* Ge2Sn2Se3Te (Amm2, no. 38): DFT-HSE06 calculated minimum direct band gap 0.793 eV, hole conductivity effective mass (directional harmonic mean) 0.149 m₀
* β-quartz silicon(IV) oxide, +2.4% uniaxial strain parallel to [0001]: evGW@r2SCAN calculated minimum direct band gap 9.839 eV [experiment: unstrained SiO2 (P42/mnm): optical gap 8.75 eV (single crystal, 290 K, optical absorption threshold)]
* C4H5N3Se (P-1, no. 2): r2SCAN+D3(BJ) calculated minimum direct band gap 3.738 eV
* YIn5AlN7 (R3m), +2% biaxial strain in the (0001) plane: DFT-HSE06 calculated minimum direct band gap 1.556 eV
* C10H4Cl5NO2S (P-1), -3% uniaxial strain along [001], other dimensions held: BEEF-vdW calculated minimum direct band gap 2.211 eV
* hafnium(IV) sulfide (P63/mmc, no. 194): HSE06+D3(BJ) calculated minimum direct band gap 1.789 eV
* ZnCdHg4Se2Te4 (C2): evGW0@r2SCAN calculated minimum direct band gap 2.261 eV
* Sr4SSe3 (Cmmm, no. 65), at the lattice parameters of Ba4SSe3: DFT (LDA) calculated minimum direct band gap 2.292 eV
* CaAgAsS4 (I-4, no. 82): DFT-HSE06 calculated minimum direct band gap 3.040 eV
* 2H-YCuO2 (P63/mmc, no. 194), under biaxial strain of -2.4% in the (10-10) plane: DD-RSH-CAM calculated minimum direct band gap 4.810 eV
* C14H16N2S6 (P-1, no. 2), at a pressure of 4 GPa: HSE06+D3(BJ) calculated minimum direct band gap 1.764 eV, hole conductivity effective mass (directional harmonic mean) 1.080 m₀
* InGaAlP3 (P3m1, no. 156), at the lattice parameters of InGaAlAs3: PBE0 calculated minimum direct band gap 1.982 eV